Task: estimate the PBE+U result for F$_{6}$MnSr$_{2}$ in Cmce, No. 64.
Answer: formation energy from the elements -3.73 eV/atom

Task: estimate the PET-OMat-S (machine-learned potential) result for ordered Ru$_{2}$Sb$_{0.5}$P$_{0.5}$ in P4mm, No. 99.
Answer: formation energy from the elements 0.02 eV/atom

Q: What does PBEsol give for alpha-gallium(III) arsenate in P3$_{1}$21, No. 152 (remark: doubtful: it includes the strain energy of another functional's geometry)?
A: The formation energy from the elements is -1.33 eV/atom.
Experimentally, it has a formation enthalpy of -240.6 kcal/mol (298 K).

Task: estimate the PBE result for Bi$_{2}$Ge$_{2}$Te$_{5}$ in Cm, No. 8 (remark: doubtful: it includes the strain energy of another functional's geometry).
Answer: formation energy from the elements -0.10 eV/atom
In experiments on Bi2Ge2Te5 (P-3m1), the formation enthalpy is -210 kJ/mol (powder, 298 K, EMF of concentration cells).

Q: What does PBEsol give for LuO$_{7}$ScSi$_{2}$ in C2, No. 5?
A: The formation energy from the elements is -3.21 eV/atom.

Q: What does PET-OMat-S (machine-learned potential) give for Al2NP in P-3m1?
A: The formation energy from the elements is -0.28 eV/atom.

Q: What does LDA give for Ga$_{3}$Tl$_{5}$ in C2/m, No. 12?
A: The formation energy from the elements is 0.13 eV/atom.

Q: What does PBEsol give for GaO$_{3}$Y in C2/m, No. 12 (remark: doubtful)?
A: The formation energy from the elements is -2.77 eV/atom.

Task: estimate the PBE result for IrMgP$_{2}$ in R3m, No. 160.
Answer: formation energy from the elements -0.19 eV/atom

Task: estimate the PBEsol result for CdLuSn in F$\bar{4}$3m, No. 216.
Answer: formation energy from the elements -0.17 eV/atom

Task: estimate the PBE result for Ba2ZrSnO6 in P4/mmm.
Answer: formation energy from the elements -2.69 eV/atom

Q: What does LDA give for La2AlGaO6 in P4/mmm (remark: doubtful: it includes the strain energy of another functional's geometry)?
A: The formation energy from the elements is -3.29 eV/atom.

Task: estimate the SCAN result for LiMo2O4 in Fd-3m (remark: doubtful: it includes the strain energy of another functional's geometry).
Answer: formation energy from the elements -1.92 eV/atom

Task: estimate the r2SCAN result for ordered Ge$_{0.75}$Si$_{0.25}$O$_{2}$ in Pmm2, No. 25.
Answer: formation energy from the elements -2.11 eV/atom

Task: estimate the PBEsol result for PdSn$_{4}$ in Ccce, No. 68.
Answer: formation energy from the elements -0.31 eV/atom
Measurements on PdSn4 (Ccce) find a formation enthalpy of -135 kJ/mol.

Q: What does PBE give for rock-salt ZrC in Fm-3m?
A: The formation energy from the elements is -0.93 eV/atom.
Experiment gives ZrC (Fm-3m) a formation enthalpy of -184.6 kJ/mol (cubic, NaCl-type).

Q: What does rSCAN give for HfS$_{6}$TiZr in R3, No. 146 (remark: doubtful: it includes the strain energy of another functional's geometry)?
A: The formation energy from the elements is -1.70 eV/atom.

Task: estimate the PBE result for C$_{2}$SiTi in P6$_{3}$mc, No. 186.
Answer: formation energy from the elements -0.12 eV/atom

Q: What does r2SCAN give for ordered Hf$_{0.25}$Ti$_{0.25}$Zr$_{0.5}$O$_{2}$ in C222, No. 21 (remark: doubtful: it includes the strain energy of another functional's geometry)?
A: The formation energy from the elements is -3.60 eV/atom.

Task: estimate the PBE result for Al$_{3}$C$_{2}$Fe$_{2}$Ru$_{2}$ in P4/mmm, No. 123.
Answer: formation energy from the elements -0.06 eV/atom

Q: What does PBE give for Co$_{3}$Dy$_{2}$Si$_{5}$ in C2/c, No. 15?
A: The formation energy from the elements is -0.78 eV/atom.

Q: What does MACE-MPA-0 (machine-learned potential) give for ordered In$_{0.5}$Ga$_{0.25}$Al$_{0.25}$Sb in P3m1, No. 156?
A: The formation energy from the elements is -0.13 eV/atom.

Q: What does MACE-MPA-0 (machine-learned potential) give for nickeline (nickel monoarsenide) in P6$_{3}$/mmc, No. 194?
A: The formation energy from the elements is -0.29 eV/atom.
Measurements on it find a formation enthalpy of -72 kJ/mol, or -0.373 eV/atom (hexagonal, 298 K).

Task: estimate the PBE result for In6Se7 in P21/m.
Answer: formation energy from the elements -0.48 eV/atom